DFT results

TiTaRu2 (P4/mmm), neutral Ta vacancy, 32-atom cell, from the pure elements
functional: PET-OMAD-S (machine-learned potential)
formation enthalpy: 1.16 eV

orthorhombic C1 N2 Nb2 Ti1 (No. 44)
functional: GGA-PBEsol
a-axis length: 3.066 angstrom
lattice constant b: 4.338 angstrom
cell parameter along the c axis: 9.299 angstrom

SrCaOsH6 (F-43m)
functional: HSE06@PBE
calculated bandgap energy: 3.83 eV

trigonal Bi2 Sb4 Te9 (No. 164)
functional: r2SCAN+D3(BJ)
ΔE_f: -0.18 eV per atom

2H-Ag(0001) slab, 7.1 Å thin film
functional: SCC-DFTB (tight binding)
calculated bandgap energy: 0.00 eV
expt.: bulk Ag (Fm-3m): band gap = 0 eV (a metal, no gap)

PdGe (P213)
functional: GGA-PBE
remark: doubtful: the average over energy may be far from the value at the Fermi level itself, and can even change the other way
DOS within ~0.4 eV of E_F: 0.356 states/eV per atom

rutile MgF2 (P42/mnm), (001) surface, 10.7 Å film
functional: HSE06+D3(BJ)
EA: 1.49 eV

tetragonal C1 Hf2 N2 Ti1 (No. 107), substitutional W impurity at the Ti site (W_{Ti}), 1 out of 5
functional: PW91
remark: doubtful: it includes the strain energy of another functional's geometry
substitutional energy: 3.03 eV

orthorhombic ordered Sn0.5Ge0.5S (No. 26), nanosheet, 1L nanosheet
functional: HSE06@PBE
remark: doubtful
EA: 2.88 eV

monoclinic Ba5 S12 Sr3 Zn4 (No. 6)
functional: GLLB-SC
harmonic mean of the directional hole effective masses: 0.886 m_e

Fe3Co4Ni (Amm2)
functional: PET-OMat-S (machine-learned potential)
average volume per atom: 10.7 Å³ per atom

monoclinic Ag1 Al1 O12 Sb4 (No. 10)
functional: GGA-PBE
remark: doubtful: it includes the strain energy of another functional's geometry
ΔE_f: -1.28 eV per atom

rhombohedral Ag1 Hg2 In1 Y4(11-20) slab (No. 166), 5.2 Å thin film
functional: GGA-PBEsol
remark: doubtful
DOS within ~0.2 eV of E_F: 1.268 states/eV per atom

WMoO6 (Pm), sheet, 2 layers
functional: rev-vdW-DF2
remark: doubtful
EA: 7.21 eV

tetragonal Ga1 Te2 Tl1(101) slab (No. 140), 7.9 Å thin film
functional: HSE06@PBE
calculated bandgap energy: 1.30 eV
expt.: bulk Ga1 Te2 Tl1 (I4/mcm): band gap = 0.84 eV (thermal gap from electrical transport)

TiSi (Cmmm), (100) surface, 10.8 Å film
functional: GGA-PBEsol
remark: doubtful
DOS within ~0.2 eV of E_F: 0.641 states/eV per atom

cubic CoGe(001) slab, 7.0 Å thin film
functional: GGA-PBE
specific surface energy: 1.28 J m-2

tetragonal Al1 In2 P2 Sb1(100) slab (No. 107), 7.4 Å thin film
functional: r²SCAN
electron work function: 4.94 eV

hexagonal C2 Mo1 Si1 (No. 186)
functional: GGA-PBE
remark: without LO-TO splitting
highest Γ-point phonon frequency: 760 cm^-1

monoclinic Pt1 S2 Se4 Sn2 (No. 8), nanosheet, number of layers: 2
functional: PBE0@PBE
remark: doubtful
ionization potential (IP): 6.56 eV

monoclinic Cd1 Mg1 O6 Zn4(010) slab (No. 8), 15.1 Å thin film
functional: MACE-MPA-0 (machine-learned potential)
specific surface energy: 0.85 J m-2

orthorhombic Al1 W2 (No. 69)
functional: BLYP
DOS within ~0.2 eV of E_F: 0.536 states/eV per atom
average Fermi velocity: 5.709 10⁵ m/s

Bi2S3 (R-3m)
functional: PBE+D3(BJ)
a-axis length: 4.011 angstrom
cell parameter along the c axis: 27.35 angstrom
calculated density: 6.719 g/cm^3
mean distance to the closest neighbouring atom: 2.777 angstrom
mean interlayer distance: 9.118 angstrom
expt.: Bi2S3 (bismuthinite, Pnma): density = 6.88 g/cm³ (single crystal, X-ray density, X-ray diffraction)

alpha-NaAlO2 (R-3m), neutral Al vacancy, 52-atom cell
functional: DFT-LDA
M_tot per cell: 3 Bohr magnetons
highest spin magnetic moment among all atomic sites: 0.431 Bohr magnetons